Computed values

In the lab, unstrained ZrSiO4 (I41/amd) shows a band gap of 7.1 eV (estimate from synchrotron-excited luminescence spectra). ZrSiO4 (zirconium(IV) silicate) (Fmmm) (same cell size and shape as GeSiO4) was studied in PBE+U, where its computed band gap equals 4.0 eV.

As measured, Cs2TiCl6 (Fm-3m) has an optical gap of 2.54 eV (film, optical absorption onset). Within HSE03, vacancy-ordered double perovskite cesium titanium(IV) chloride is found to have a computed band gap of 3.4 eV.

Within GW (G0W0 from PBE), PbAl2ZrO6 (P4/mmm) is found to have a computed band gap of 3.1 eV.

Al2Ga3InAs6 (P3m1) (biaxially strained by +1% in the (11-20) plane, cell otherwise fixed) was studied in vdW-DF-C09, where its computed band gap equals 0.2 eV.

Within WC, cubic perovskite strontium zirconium trioxide is found to have a computed band gap of 3.2 eV.

Within DFT (LDA), GaAl2Cr6MgAs3 (P-6m2) (+1% biaxial strain parallel to (0001)) is found to have a computed band gap of 0.0 eV.

Ti3SrBa2O9 (Cmm2) was studied in LDA+U (remark: doubtful: this method may have relaxed the cell to another structure than the given one), where its computed band gap equals 2.1 eV.

Experimentally, LiGaS2 (orthorhombic Pna21) has a band gap of 4.15 eV (single crystal, optical absorption). LiGaS2 (lithium gallium disulfide) (Amm2) was studied in hybrid DFT (HSE06), where its computed band gap equals 3.1 eV.

Measurements on HfS2 (P-3m1) find a band gap of 2.01 eV (CdI2-type layered hexagonal, single crystal, 300 K, optical absorption). Within B3LYP, 1T-hafnium(IV) sulfide is found to have a computed band gap of 2.2 eV.

Within hybrid DFT (HSE06), CdCsI2Br (C2) is found to have a computed band gap of 2.4 eV.

Within HSE06@PBE, MoWO6 (P4mm) (+3% uniaxial strain along [100], other dimensions held) is found to have a computed band gap of 1.8 eV.

Experimentally, ZnS (F-43m) has a band gap of 3.6 eV (β, 0 K). cubic zinc monosulfide was studied in GW (G0W0 from LDA), where its computed band gap equals 3.5 eV.

In experiments on In0.5Ga0.5N (alloy, wurtzite, P63mc), the band gap is 1.75 eV (film, 295 K, optical absorption). InGaN2 (R-3m) (-2.4% biaxial strain parallel to (0001)) was studied in DFT (PBEsol), where its computed band gap equals 0.6 eV.

In experiments on unstrained Y2C3 (Pu2C3 type, I-43d), the band gap is 0 eV (a metal, no gap). Pu2C3-type diyttrium tricarbide (+0.75% biaxial strain parallel to (001)) was studied in DFT (PBEsol), where its computed band gap equals 0.0 eV.

Mg3PbS4 (R3m) was studied in hybrid DFT (HSE06), where its computed band gap equals 2.3 eV.

MgFeCr4O8 (Imm2) (-1.5% uniaxial strain along [100]) was studied in DFT (r2SCAN), where its computed band gap equals 0.5 eV.

In the lab, unstrained Sn3SSe5 (alloy, P-3m1) shows an optical gap of 1.41 eV (300 K, piezoreflectance). Within r2SCAN+rVV10, Sn3SSe5 (P3m1) (same cell size and shape as Pt3SSe5) is found to have a computed band gap of 0.0 eV.

PtPdSi2 (Pmn21) (-1% biaxial strain in the (010) plane) was studied in DFT (LDA), where its computed band gap equals 0.0 eV.

When TaTe2 (C2/m) is measured, the band gap is 0 eV (metallic, no gap). Within PBE+D3(BJ), TaTe2 (tantalum(IV) telluride) (Pa-3) is found to have a computed band gap of 0.0 eV.

Within hybrid DFT (HSE06), Cd4Se3Te (P3m1) (ε_[0001] = +1.5%, uniaxial) is found to have a computed band gap of 0.9 eV.

Al2YLaO6 (P4/mmm) was studied in HSE06@PBE, where its computed band gap equals 4.9 eV.

Within DFT (LDA), Cd2SeS (P-4m2) (+2% axial strain along [100] at fixed cross-section) is found to have a computed band gap of 0.5 eV.

Pb5C2Ge3 (I-4m2) was studied in DFT (r2SCAN), where its computed band gap equals 0.0 eV.

Within DFT (r2SCAN), Co2NiCu (R3m) (+1.6% biaxial strain in the (10-10) plane) is found to have a computed band gap of 0.0 eV.